Simulation summary

compound  space group  case  method  volume [Å³/atom]  expt.
TiO2 (titanium dioxide)  P6222  (10-10) biaxial strain, ε = +2%  optB88-vdW  20.2  unstrained TiO2 (P42/mnm): volume = 10.41 Å³/atom (diffraction)